DFT results

formula & symmetry & case & method & remark & result & observed \\
\hline
orthorhombic Co$_{3}$NiSi$_{8}$ & No. 65 & -2.4% (001) biaxial strain & r2SCAN & - & lattice parameter a 7.353 Å; unit cell dimension b 10.39 Å; unit-cell parameter c 3.832 Å; mass per unit volume 5.220 g/cc; mean nearest-neighbor separation 2.259 Å; shortest Co nearest-neighbour distance 2.252 Å & - \\
orthorhombic IrV$_{5}$ & No. 65 & at 4 GPa & r2SCAN & - & lattice parameter a 4.278 Å; unit cell dimension b 12.46 Å; unit-cell parameter c 2.942 Å; mass per unit volume 9.463 g/cc; mean nearest-neighbor separation 2.529 Å; shortest Ir nearest-neighbour distance 2.588 Å & - \\
thortveitite-type Mg$_{2}$P$_{2}$O$_{7}$ & - & - & r2SCAN & - & lattice parameter a 6.437 Å; unit cell dimension b 8.264 Å; unit-cell parameter c 4.499 Å; mass per unit volume 3.178 g/cc; mean nearest-neighbor separation 1.619 Å; interaxial angle β in the conventional cell 103.6 degrees & Mg2P2O7 (monoclinic, P21/c): density 3.06 g/cm³ \\
SrCaP4 & C2 & at 2 GPa & r2SCAN & - & lattice parameter a 6.637 Å; unit cell dimension b 5.454 Å; unit-cell parameter c 7.424 Å; mass per unit volume 3.240 g/cc; mean nearest-neighbor separation 2.438 Å; shortest Ca nearest-neighbour distance 2.839 Å & - \\
cubic Rh$_{3}$Pu & No. 221 & - & r2SCAN & - & lattice parameter a 3.969 Å; mass per unit volume 14.68 g/cc; mean nearest-neighbor separation 2.807 Å; shortest Pu nearest-neighbour distance 2.807 Å; longest Pu bond length in the first coordination shell 2.807 Å & a = 4.009 Å (diffraction) \\
Cr3Au5 & Cmmm & - & PBEsol & not the ground state & lattice parameter a 7.219 Å; unit cell dimension b 8.444 Å; unit-cell parameter c 4.284 Å; mass per unit volume 14.51 g/cc; mean nearest-neighbor separation 2.739 Å; shortest Cr nearest-neighbour distance 2.673 Å & - \\
Hf2ZrNbS8 & P3m1 & at 8 GPa & r2SCAN+D3(BJ) & - & lattice parameter a 3.473 Å; unit-cell parameter c 21.64 Å; mass per unit volume 5.861 g/cc; mean nearest-neighbor separation 2.488 Å; shortest Zr nearest-neighbour distance 2.504 Å; longest Zr bond length in the first coordination shell 2.507 Å & - \\
triclinic C$_{10}$H$_{2}$F$_{4}$O$_{2}$S & No. 2 & - & r2SCAN+D3(BJ) & - & lattice parameter a 5.641 Å; unit cell dimension b 8.063 Å; unit-cell parameter c 10.75 Å; mass per unit volume 1.979 g/cc; mean nearest-neighbor separation 1.309 Å; shortest S nearest-neighbour distance 1.714 Å & a = 5.802 Å (single crystal, 120 K, single-crystal X-ray diffraction, on the paper's own axes) \\
tetragonal SnTiBa$_{2}$S$_{6}$ & No. 99 & - & r2SCAN & - & lattice parameter a 6.714 Å; unit-cell parameter c 5.728 Å; mass per unit volume 4.075 g/cc; mean nearest-neighbor separation 2.522 Å; shortest Ti nearest-neighbour distance 2.195 Å; longest Ti bond length in the first coordination shell 2.425 Å & - \\
beta-PbO2 & P42/mnm & -0.5% biaxial strain in the (110) plane & r2SCAN & - & lattice parameter a 4.986 Å; unit-cell parameter c 3.395 Å; mass per unit volume 9.410 g/cc; mean nearest-neighbor separation 2.165 Å; shortest O nearest-neighbour distance 2.158 Å; longest O bond length in the first coordination shell 2.179 Å & unstrained PbO2 (P42/mnm): density 9640 kg/m³ (298 K); unstrained PbO2 (plattnerite, P42/mnm): a = 4.952, c = 3.386 Å \\
monoclinic C$_{6}$H$_{14}$O$_{5}$ & No. 5 & - & r2SCAN+D3(BJ) & doubtful & lattice parameter a 10.48 Å; unit-cell parameter c 5.072 Å & a = 10.675, b = 7.35, c = 5.197 Å (on the paper's own axes) \\
tetragonal NiPtCo$_{3}$Fe$_{5}$ & No. 99 & - & PBEsol & - & lattice parameter a 2.688 Å; unit-cell parameter c 15.86 Å; mass per unit volume 10.29 g/cc; mean nearest-neighbor separation 2.442 Å & - \\
monoclinic TaCu$_{2}$LiSeS$_{3}$ & No. 8 & - & HSE06 & - & lattice parameter a 7.854 Å; unit cell dimension b 8.000 Å; unit-cell parameter c 6.133 Å; mass per unit volume 4.226 g/cc; mean nearest-neighbor separation 2.344 Å & - \\
monoclinic Pb$_{2}$S$_{3}$ & No. 14 & - & r2SCAN & - & lattice parameter a 8.964 Å; unit cell dimension b 6.630 Å; unit-cell parameter c 9.557 Å; mass per unit volume 6.536 g/cc; mean nearest-neighbor separation 2.663 Å; interaxial angle β in the conventional cell 114.0 degrees & - \\
monoclinic GaIn$_{5}$Se$_{6}$ & No. 8 & - & HSE06+D3 & - & lattice parameter a 20.71 Å; unit cell dimension b 3.977 Å; unit-cell parameter c 8.828 Å; mass per unit volume 5.291 g/cc; mean nearest-neighbor separation 2.591 Å; interaxial angle β in the conventional cell 105.3 degrees & - \\
orthorhombic ordered Ti$_{0.75}$Hf$_{0.25}$C & No. 65 & -3% (001) biaxial strain & r2SCAN & - & lattice parameter a 6.057 Å; unit cell dimension b 8.565 Å; unit-cell parameter c 3.179 Å; mass per unit volume 7.455 g/cc; mean nearest-neighbor separation 2.131 Å; shortest C nearest-neighbour distance 2.097 Å & - \\
tetragonal Cu$_{3}$Pt & No. 129 & -2.4% (001) biaxial strain & r2SCAN & - & lattice parameter a 2.658 Å; unit-cell parameter c 14.09 Å; mass per unit volume 12.87 g/cc; mean nearest-neighbor separation 2.536 Å; shortest Pt nearest-neighbour distance 2.637 Å; longest Pt bond length in the first coordination shell 2.834 Å & - \\
Rb4TeSSe4 & Cm & - & HSE06 & - & lattice parameter a 11.13 Å; unit cell dimension b 7.936 Å; unit-cell parameter c 8.136 Å; mass per unit volume 3.778 g/cc; mean nearest-neighbor separation 2.806 Å; interaxial angle β in the conventional cell 91.86 degrees & - \\
tetragonal In$_{3}$Pu & No. 123 & - & PBEsol & not the ground state & lattice parameter a 4.574 Å; unit-cell parameter c 4.588 Å; mass per unit volume 10.18 g/cc; mean nearest-neighbor separation 3.234 Å; shortest In nearest-neighbour distance 3.234 Å; longest In bond length in the first coordination shell 3.239 Å & In3Pu (partially ordered AuCu3 type, Pm-3m): density 9.9 g/cm³ (X-ray) \\
Ga2AlAs3 & I-4m2 & -2.4% biaxial strain in the (001) plane & r2SCAN & - & lattice parameter a 3.916 Å; unit-cell parameter c 17.35 Å; mass per unit volume 4.882 g/cc; mean nearest-neighbor separation 2.433 Å; shortest Al nearest-neighbour distance 2.434 Å; longest Al bond length in the first coordination shell 2.434 Å & - \\
cubic CdMgGe & No. 216 & uniaxial [111] strain of +1.5% & r2SCAN & - & lattice parameter a 6.432 Å; mass per unit volume 5.227 g/cc; mean nearest-neighbor separation 2.777 Å; shortest Cd nearest-neighbour distance 2.777 Å; longest Cd bond length in the first coordination shell 2.809 Å; mean lateral strain ε$_{lat}$ -0.335 % & - \\
monoclinic NiW$_{3}$Ta$_{2}$ & No. 5 & at 8 GPa & PBEsol & - & lattice parameter a 5.149 Å; unit cell dimension b 8.260 Å; unit-cell parameter c 4.806 Å; mass per unit volume 17.59 g/cc; mean nearest-neighbor separation 2.640 Å & - \\
In7GaSe4S4 & P3m1 & +1.5% uniaxial strain along [0001] & HSE06+D3 & - & lattice parameter a 3.907 Å; unit-cell parameter c 34.24 Å; mass per unit volume 4.832 g/cc; mean nearest-neighbor separation 2.558 Å; shortest In nearest-neighbour distance 2.524 Å; longest In bond length in the first coordination shell 2.798 Å & - \\
trigonal ZnHgCd$_{4}$Se$_{6}$ & No. 156 & - & PBEsol & - & lattice parameter a 4.246 Å; unit-cell parameter c 20.93 Å; mass per unit volume 6.044 g/cc; mean nearest-neighbor separation 2.586 Å & - \\
rhombohedral Pt$_{3}$Ir$_{2}$ & No. 166 & - & r2SCAN & - & lattice parameter a 2.760 Å; unit-cell parameter c 33.92 Å; mass per unit volume 21.59 g/cc; mean nearest-neighbor separation 2.721 Å & - \\
trigonal MoNb$_{4}$Si$_{3}$C$_{8}$ & No. 156 & -1.6% (0001) biaxial strain & r2SCAN & - & lattice parameter a 3.170 Å; unit-cell parameter c 22.64 Å; mass per unit volume 5.458 g/cc; mean nearest-neighbor separation 1.969 Å; shortest Si nearest-neighbour distance 1.908 Å; longest Si bond length in the first coordination shell 1.939 Å & - \\
rhombohedral V$_{7}$Nb$_{6}$ & No. 166 & - & r2SCAN & - & lattice parameter a 5.048 Å; unit-cell parameter c 27.79 Å; mass per unit volume 7.425 g/cc; mean nearest-neighbor separation 2.632 Å & - \\
monoclinic FePSe & No. 14 & - & HSE06 & - & lattice parameter a 5.651 Å; unit cell dimension b 5.680 Å; unit-cell parameter c 5.721 Å; mass per unit volume 6.500 g/cc; mean nearest-neighbor separation 2.277 Å; interaxial angle β in the conventional cell 112.7 degrees & density 6.2 g/cm³ (arsenopyrite type, 298 K, X-ray density) \\
Si5Ge3C2 & Cm & - & r2SCAN & - & lattice parameter a 12.01 Å; unit cell dimension b 3.571 Å; unit-cell parameter c 8.855 Å; mass per unit volume 3.853 g/cc; mean nearest-neighbor separation 2.039 Å; interaxial angle β in the conventional cell 119.8 degrees & - \\
orthorhombic ordered Ta$_{0.5}$Nb$_{0.5}$N & No. 44 & -1% (001) biaxial strain & PBEsol & - & lattice parameter a 2.859 Å; unit cell dimension b 2.860 Å; unit-cell parameter c 10.27 Å; mass per unit volume 11.94 g/cc; mean nearest-neighbor separation 2.191 Å; shortest N nearest-neighbour distance 2.186 Å & - \\
hexagonal Ga$_{4}$SiC$_{4}$ & No. 186 & +1.5% (0001) biaxial strain & HSE06 & - & lattice parameter a 3.349 Å; unit-cell parameter c 22.54 Å; mass per unit volume 5.385 g/cc; mean nearest-neighbor separation 1.976 Å; shortest C nearest-neighbour distance 1.882 Å; longest C bond length in the first coordination shell 2.189 Å & - \\
triclinic ordered CsAl$_{0.5}$Ga$_{0.5}$C$_{2}$O$_{6}$ & No. 2 & uniaxial [100] strain of -2% & r2SCAN & - & lattice parameter a 4.658 Å; unit cell dimension b 7.412 Å; unit-cell parameter c 8.263 Å; mass per unit volume 3.762 g/cc; mean nearest-neighbor separation 1.521 Å; shortest Cs nearest-neighbour distance 2.986 Å & - \\